| Formula | Symmetry | Case | measured | Functional | Remark | Result |
|---|---|---|---|---|---|---|
| silver aluminum telluride (AgAlTe2) | P3m1, #156 | - | - | SevenNet-0 (machine-learned potential) | - | K0 39 GPa |
| K2PtCl4 | P4/mmm | - | density = 3.38 g/cm³, a = 7, c = 4.14 Å (H1_5 type) | GGA-PBEsol | - | mass per unit volume 3.489 g/cm³; average nearest-neighbor distance 2.554 Å; a 6.933 Å; unit cell dimension c 4.109 Å; average nearest-neighbor distance at the 8-coordinate K site 3.202 Å |
| Mn2Fe2Co | Cm | +3.6% biaxial strain in the (001) plane | - | optB88-vdW | doubtful | magnetization M 0.29 μB per atom |
| Al4TeSe2S | P3m1, #156 | +1.5% shear strain between [1-100] and [11-20] | - | PBE+D3(BJ) | - | hole effective mass (harmonic mean over directions) 0.314 m_e; E_strain 0.590 meV atom⁻¹; shear stress 0.502 GPa |
| Cu2O | Pn-3m | - | band gap = 2.1 eV (298 K) | RPBE | - | calculated direct band gap 0.355 eV |
| WMoO6 | P4mm | - | - | vdW-DF-cx | - | formation energy per atom -2.15 eV per atom |
| Al4TeSeS2 | P3m1, #156 | +1.5% uniaxial strain along [1-100], other dimensions held | - | PBE+D3(BJ) | - | E_strain 1.419 meV atom⁻¹; uniaxial stress σ (positive in tension) 1.387 GPa |
| Ga2SeS | P-6m2, #187 | -1.6% uniaxial strain along [1-100] | - | PBE+D3(BJ) | - | V/N 22.9 Å^3/atom |
| TiPdSn | F-43m | on the lattice of HfPdSn | - | GGA-PBEsol | doubtful | εs 31.8 |
| strontium titanium manganese oxide (Sr2TiMnO6) | Fm-3m, #225 | +2.4% biaxial strain in the (001) plane, other dimensions held | - | DFT-LDA | - | magnetization M 0.30 μB per atom |
| lutetium iron tin silicide (Lu2Fe4SnSi3) | Pma2, #28 | - | - | GGA-PBE | - | magnetization M 0.00 μB per atom |
| GeSi3 | P-4m2, #115 | -1.5% biaxial strain in the (001) plane | Si0.75Ge0.25 (diamond-type random alloy, Fd-3m): highest zone-centre phonon = 502 cm⁻¹ (film, 300 K, Raman scattering) | GFN1-xTB (tight binding) | without LO-TO splitting | top zone-centre optical mode 447 cm⁻¹ |
| cubic perovskite PbTiO3 | - | started as Pmmm | PbTiO3 (P4mm): volume = 12.68 Å³/atom (298 K, diffraction) | revPBE | - | V/N 12.7 Å^3/atom |
| AlN | Fm-3m | at 1.5 GPa | - | PW91 | - | hole effective mass (harmonic mean over directions) 0.573 m_e |
| hafnium tantalum selenide (Hf2TaSe6) | P-3m1, #164 | - | - | rev-vdW-DF2 | - | average DOS within approximately ±0.2 eV of the Fermi level 0.301 states/eV per atom |
| Hf2S2SeTe | - | sheet, +1.2% biaxial strain in its plane | - | GGA-PBE | - | E_strain 2.694 meV atom⁻¹; mean in-plane stress (σxx + σyy)/2 (negative in compression) 0.948 N/m |
| C15b ZrNi5 | - | - | - | WC | doubtful | magnetization M 0.07 μB per atom |
| hafnium niobium carbide (HfNbC2) | P4/mmm, #123 | - | - | PBE+rVV10L | - | V/N 11.9 Å^3/atom |
| LuSiGeNbO8 | I-4m2, #119 | - | - | DFT-LDA | - | mass per unit volume 6.279 g/cm³; average nearest-neighbor distance 1.747 Å; a 6.608 Å; unit cell dimension c 6.014 Å; average nearest-neighbor distance at the 8-coordinate Lu site 2.239 Å |
| ε-Ag3Sn | Pmmn | +2.4% biaxial strain in the (010) plane, other dimensions held | - | GGA-PBE | - | average nearest-neighbor distance 3.011 Å; d_min(Ag–first shell) 3.004 Å; maximum distance from Ag to its first-shell neighbors 3.147 Å |
| tantalum niobium tungsten sulfide (TaNbW2S8) | Pm, #6 | - | - | r2SCAN meta-GGA | - | average DOS within approximately ±0.4 eV of the Fermi level 0.499 states/eV per atom |
| MnFe2Pd3 intermetallic | P2/m, #10 | - | - | GGA-PBEsol | doubtful: it includes the strain energy of another functional's geometry | formation energy per atom -0.02 eV per atom |
| Na4CdTl3 intermetallic | P-4m2, #115 | - | - | PBE+D3(BJ) | doubtful | average DOS within approximately ±0.2 eV of the Fermi level 0.283 states/eV per atom |
| HfZrTi2Si4 | Pm | +3% uniaxial strain along [010] | - | GGA-PBEsol | - | calculated band gap 0.00 eV |
| rhenium molybdenum sulfide (ReMo3S8) | P-6m2, #187 | - | - | PBE+D3(BJ) | - | average DOS within approximately ±0.4 eV of the Fermi level 0.254 states/eV per atom |
| orthorhombic PtSi | - | +2% uniaxial strain along [001] | PtSi (Pnma): a = 5.61, b = 3.6, c = 5.95 Å (powder, X-ray diffraction, on the paper's own axes); unstrained PtSi (MnP type, Pnma): density = 12.4 g/cm³ | GGA-PBEsol | - | a 5.563 Å; b-axis length 3.577 Å; unit cell dimension c 6.046 Å; mass per unit volume 12.32 g/cm³; average nearest-neighbor distance 2.428 Å; d_min(Pt–first shell) 2.428 Å |
| GeSiO4 | C2 | - | - | PBE+D3 | - | V/N 15.1 Å^3/atom |
| La2Pd2ZnSn intermetallic | Pc, #7 | -2.4% biaxial strain in the (100) plane | - | PET-OMAD-S (machine-learned potential) | - | E_strain 7.351 meV atom⁻¹; mean in-plane stress (negative in compression) -2.237 GPa |
| AgCuCoSn intermetallic | F-43m, #216 | at 7.5 GPa | - | WC | doubtful | largest on-site spin moment 0.141 Bohr magnetons |
| zirconium niobium tin antimonide (Zr3Nb3SnSb) | R3, #146 | - | - | GGA-PBEsol | - | formation energy per atom -0.31 eV per atom |
| MnFe2Ni9 intermetallic | Cmmm, #65 | +1.6% biaxial strain in the (001) plane, other dimensions held | - | MEAM (force field) | - | E_strain 6.907 meV atom⁻¹; mean in-plane stress (negative in compression) 5.907 GPa |
| hexagonal WO3 | P6/mmm, #191 | at 15 GPa | WO3 (P21/c) at ambient pressure: smallest direct gap = 3.5 eV (direct optical gap, photoelectrochemical) | GGA-PBE | - | calculated direct band gap 1.554 eV |